TiS₂, titanium-site vanadium in a sheet, 1 out of 12 by MACE-MPA-0 (machine-learned potential) -> ΔE_sub 1.40 eV
SnGeTe2 (space group Cm), (010) surface, 6.4 Å film by HSE06 -> calculated minimum direct band gap 0.841 eV
CdI2-type FeI₂, two-dimensional (2D) nanosheet, 3-layer by LDA (remark: not the ground state) -> net spin moment 1.33 μ_B/atom
MgZnGe₂O₆ (space group No. 146), zinc-site gold (Au_Zn), 1 out of 4 by PBEsol -> total spin magnetic moment of the cell 0.998 μ_B, largest local spin magnetic moment μ_spin 0.496 μ_B
CsSnBr₃ (space group No. 166) by HSE06@PBE -> calculated VBM–CBM gap 1.05 eV
Fe₂Pt₃Ni₃ (space group No. 99) by EAM (force field) -> elastic tensor component C44 97.06 GPa
ZrTiSi₂(010) (space group No. 11), 3.7 Å thin film by PBEsol -> work function Φ 4.06 eV
Al₂PAs (space group No. 160), neutral aluminum vacancy (V_Al) (next to 1 As and 3 P), 28-atom supercell by r2SCAN -> avg. 1NN radial relaxation around the defect (+ outward, − inward) 0.060 Å, maximum displacement of a host atom from its unrelaxed position 0.185 Å
TlI (space group Cmcm), sheet, 1 layer by HSE06@PBE -> calculated minimum direct band gap 3.380 eV [experiment: bulk TlI (Cmcm): band gap = 2.87 eV (single crystal, 2 K, polarised reflectance)]
2H-WS₂ (space group No. 194), two-dimensional (2D) nanosheet, 5-layer by LDA -> E_vac − E_VBM 5.37 eV [experiment: WS2 (R3m): ionisation energy = 5.74 eV (film, 1 layer)]
ScAl (space group No. 166), aluminum-site iron (Fe_Al), +4.5% biaxial strain in the (111) plane, 1/16 doping by MACE-MPA-0 (machine-learned potential) -> ΔE_sub 0.74 eV
CsRbI₂(11-20) (space group No. 166), 13.5 Å thin film by revPBE (remark: doubtful: it includes the strain energy of another functional's geometry) -> surface energy per unit area 0.16 J m-2